Computed values

Within DFT-PBEsol, HfTaSi [Ima2] (remark: without LO-TO splitting) is found to have a top optical phonon of 396 cm-1.
Co3CuAl2 [P4mm] ((001) biaxial strain, ε∥ = +3%, ε⊥ = 0) was studied in DFT-PBEsol (remark: without LO-TO splitting), where its top optical phonon equals 317 cm-1.
Hf2N [P-3m1] was studied in DFT-PBEsol (remark: without LO-TO splitting), where its top optical phonon equals 519 cm-1.
Within DFT-r2SCAN, CaMgSeS [Amm2] (uniaxially strained by -2.4% along [010]) (remark: without LO-TO splitting) is found to have a top optical phonon of 360 cm-1.
Within DFT-HSE06, SrPt5 [P6/mmm] (biaxial ε∥ = +1.2%, (10-10) plane) (remark: without LO-TO splitting) is found to have a top optical phonon of 211 cm-1.
Bi4As2Se3S [Cm] was studied in MACE-MPA-0 (machine-learned potential) (remark: without LO-TO splitting), where its top optical phonon equals 249 cm-1.
Within DFT-PBEsol, Ge5SSe2Te2 [R-3m] (remark: without LO-TO splitting) is found to have a top optical phonon of 218 cm-1.
Hf2MgN [Cmcm] (keeping the Hf2ZnN lattice) was studied in DFT-r2SCAN (remark: without LO-TO splitting), where its top optical phonon equals 593 cm-1.
SiSn [Amm2] was studied in DFT-HSE06 (remark: without LO-TO splitting), where its top optical phonon equals 405 cm-1.
MgZn3STe3 [Amm2] was studied in optPBE-vdW (remark: without LO-TO splitting), where its top optical phonon equals 298 cm-1.
Within DFT-r2SCAN, Ag2HgSe4 [I41/a] (remark: without LO-TO splitting) is found to have a top optical phonon of 218 cm-1.
Mo2In3Sb [Fmm2] was studied in PET-OMat-S (machine-learned potential) (remark: without LO-TO splitting), where its top optical phonon equals 212 cm-1.
CaIrSn [P4/nmm] (biaxial ε∥ = +3%, (001) plane) was studied in DFT-r2SCAN (remark: without LO-TO splitting), where its top optical phonon equals 209 cm-1.
AuAgIn3Sn [Pmm2] (3 GPa) was studied in DFT-HSE06 (remark: without LO-TO splitting), where its top optical phonon equals 161 cm-1.
Within SG4, AlO [Imm2] (remark: without LO-TO splitting) is found to have a top optical phonon of 696 cm-1.
HgCd2SSe2 [P3m1] was studied in Stillinger-Weber (force field) (remark: without LO-TO splitting), where its top optical phonon equals 360 cm-1.
Ag2Te2Se [C2/m] was studied in DFT-r2SCAN (remark: without LO-TO splitting), where its top optical phonon equals 188 cm-1.
Within DFT-r2SCAN, Lu2Al2GaN5 [R-3m] (uniaxially strained by -3.6% along [1-100]) (remark: without LO-TO splitting) is found to have a top optical phonon of 751 cm-1.
GaAl2P2Sb [Imm2] was studied in PET-OMat-S (machine-learned potential) (remark: without LO-TO splitting), where its top optical phonon equals 401 cm-1.
Within DFT-PBEsol, Zr2GaSb3 [P-4m2] (+3.6% shear strain between [100] and [001]) (remark: without LO-TO splitting) is found to have a top optical phonon of 210 cm-1.
Ag4SnSb [P4/mmm] was studied in DFT-r2SCAN (remark: without LO-TO splitting), where its top optical phonon equals 148 cm-1.
Within DFT-HSE06, Zn3Hg3Se2S4 [Cm] (remark: without LO-TO splitting) is found to have a top optical phonon of 315 cm-1.
Within MACE-MPA-0 (machine-learned potential), K2Sn2Se5O [P1] (remark: without LO-TO splitting) is found to have a top optical phonon of 495 cm-1.
Within DFT-PBEsol, In2GaAl2N5 [Imm2] (remark: without LO-TO splitting) is found to have a top optical phonon of 730 cm-1.
Within DFT-HSE06, LaNi3Cu2 [P6/mmm] (-1.2% biaxial strain in the (0001) plane) (remark: without LO-TO splitting) is found to have a top optical phonon of 285 cm-1.
Within DFT-HSE06, SrBi2HfO6 [R3] (at 3 GPa) (remark: without LO-TO splitting) is found to have a top optical phonon of 649 cm-1.
ZrTi2Ni3Si3 [P3m1] was studied in PET-OMat-S (machine-learned potential) (remark: without LO-TO splitting), where its top optical phonon equals 351 cm-1.
Within HISS, Ru3Zn [Pmmm] (remark: without LO-TO splitting) is found to have a top optical phonon of 299 cm-1.
Within EAM (force field), AuAg4 [I4/m] (10 GPa) (remark: without LO-TO splitting) is found to have a top optical phonon of 189 cm-1.
Experiment gives HCl (Cmc21) a highest zone-centre phonon of 2748 cm⁻¹ (77 K, vibrational spectroscopy). Within DFT-r2SCAN, HCl [P63mc] (remark: without LO-TO splitting) is found to have a top optical phonon of 2889 cm-1.
V2Mo3 [R-3m] was studied in DFT-r2SCAN (remark: without LO-TO splitting), where its top optical phonon equals 273 cm-1.
As measured, C (Fd-3m) has a highest zone-centre phonon of 1332 cm⁻¹ (diamond, single crystal, T2g, Raman). Within AIREBO (force field), diamond (C) (remark: without LO-TO splitting) is found to have a top optical phonon of 1628 cm-1.